First-principles data

GGA-PBEsol gives Cd$_{2}$Nb (space group Fddd, no. 70) (remark: doubtful) a volume per atom of 20.5 Å^3/atom.

GGA-PBEsol gives TaNb4VN6 (space group P4/mmm) (at 5 GPa) a density of states N(E) averaged over approximately E$_{F}$ ± 0.4 eV of 0.509 states/eV per atom, a spin polarisation in the vicinity of the Fermi level of 5.13 % and a maximum atom-resolved spin moment of 0.681 Bohr magnetons.

DFT-LDA predicts that InAl3O6 (space group R32) (R3 order with 38% unlike pairs) has a direction-averaged hole mass m$_{h}$ (harmonic mean) of 1.880 m_e.

GGA-PBE predicts that LiZnBiS$_{4}$ (space group I$\bar{4}$, no. 82) (under an applied pressure of 0.5 GPa) has a volume per atom of 24.6 Å^3/atom.

GGA-PBEsol gives SnHfS$_{3}$ (space group Pnma, no. 62) (ε_[010] = -2%, uniaxial) a calculated direct gap E$_{g}$,dir of 0.810 eV.

GGA-PBE gives NaTlF4 (space group R-3m) a volume per atom of 14.5 Å^3/atom.

Stillinger-Weber (force field) predicts that a freestanding sheet of molybdenum(IV) selenide (ε$_{biax}$ = +2.25% in plane) has a ΔE vs. the undeformed cell of 12.85 meV per atom and an average in-plane stress σ$_{2D}$ (+ tensile, − compressive) of 2.753 N/m.

DFT-LDA predicts that CsCl-type argentous fluoride (under biaxial strain of +1% in the (001) plane) has a ΔE vs. the undeformed cell of 1.056 meV per atom and an average of the two in-plane principal stresses (tension taken as positive) of 1.302 GPa.

DFT-LDA gives orthorhombic Sb2PClI2 (space group #26) (keeping the Sb2AsClI2 lattice) a calculated direct gap E$_{g}$,dir of 0.634 eV.

SevenNet-0 (machine-learned potential) gives AlSb (space group Pmmn) (-1.6% biaxial strain in the (100) plane) (remark: doubtful) a ΔE vs. the undeformed cell of 3.238 meV per atom and an average of the two in-plane principal stresses (tension taken as positive) of -1.334 GPa.

HSEsol gives MgPb$_{3}$O$_{4}$ (space group I4mm, no. 107) (under biaxial strain of +2.25% in the (001) plane) a calculated direct gap E$_{g}$,dir of 2.969 eV.

MACE-MPA-0 (machine-learned potential) predicts that ordered Hf$_{0.5}$Ti$_{0.5}$B$_{2}$ (space group P6/mmm, no. 191) has a volume per atom of 9.3 Å^3/atom.

GGA-PBEsol predicts that rocksalt tantalum(IV) carbide (space group Fm$\bar{3}$m, no. 225) has a volume per atom of 11.0 Å^3/atom. As measured, TaC (Fm-3m) has a volume of 11.04 Å³/atom (diffraction).

PET-OMat-S (machine-learned potential) gives Pb$_{2}$CGe (space group Cm, no. 8) (remark: without LO-TO splitting) a maximum zone-center phonon frequency (no LO-TO splitting) of 506 cm⁻¹.

GGA-PBE gives Pb$_{2}$SnTiO$_{6}$ (space group P4/mmm, no. 123) a calculated E$_{g}$ of 1.81 eV.

HSE06 hybrid DFT predicts that thallium monochloride (space group Fm$\bar{3}$m, no. 225) has a calculated direct gap E$_{g}$,dir of 3.169 eV. Experiment gives TlCl (Pm-3m) a smallest direct gap of 3.42 eV.

LAK gives HfZr$_{2}$CrN$_{4}$ (space group P4mm, no. 99) (remark: not the ground state) a calculated E$_{g}$ of 0.00 eV.

AM05 gives a freestanding sheet of ScInSe$_{2}$Te a calculated direct gap E$_{g}$,dir of 0.889 eV.

GGA-PBEsol gives MgS (space group P63mc) a lattice parameter along the a axis of 4.001 Å, a lattice parameter c of 26.01 Å, a density ρ of 2.076 g cm⁻³, a mean distance to the closest neighbouring atom of 2.445 Å, a minimum first-shell distance around Mg of 2.442 Å and a longest center-to-vertex distance in the Mg coordination polyhedron of 2.450 Å. Measurements on MgS (Fm-3m) find a density of 2.68 g/cm³ (pycnometry).

r2SCAN meta-GGA predicts that dimagnesium silicide (space group Fm$\bar{3}$m, no. 225) has a Poisson's ratio from the Hill-averaged bulk and shear moduli of 0.161, a longitudinal sound speed in the polycrystalline material of 7.962 km/s, a transverse sound velocity v$_{t}$ of the polycrystalline aggregate of 5.063 km/s and an elastic-constant Debye temperature T$_{D}$ of 598.6 K. When it is measured, the Poisson's ratio is 0.18 and the Debye temperature is 578 K (from elastic constants, from measured elastic constants).

r2SCAN meta-GGA predicts that Ba2HfZrO6 (space group Fm-3m) has a conduction-band effective mass of 0.49 m_e.

TPSS gives AuCuSn$_{2}$ (space group Pnnm, no. 58) (remark: doubtful: it includes the strain energy of another functional's geometry) a formation energy from the elements of -0.08 eV atom⁻¹.

GGA-PBE gives rocksalt hafnium(III) nitride (under an applied pressure of 3 GPa) a volume per atom of 11.6 Å^3/atom. When HfN (Fm-3m) at ambient pressure is measured, the volume is 11.53 Å³/atom (diffraction).

PBEsol+D3(BJ) gives AuSbSe$_{2}$ (space group P3m1, no. 156) (remark: doubtful: it includes the strain energy of another functional's geometry) a formation energy from the elements of 0.17 eV atom⁻¹.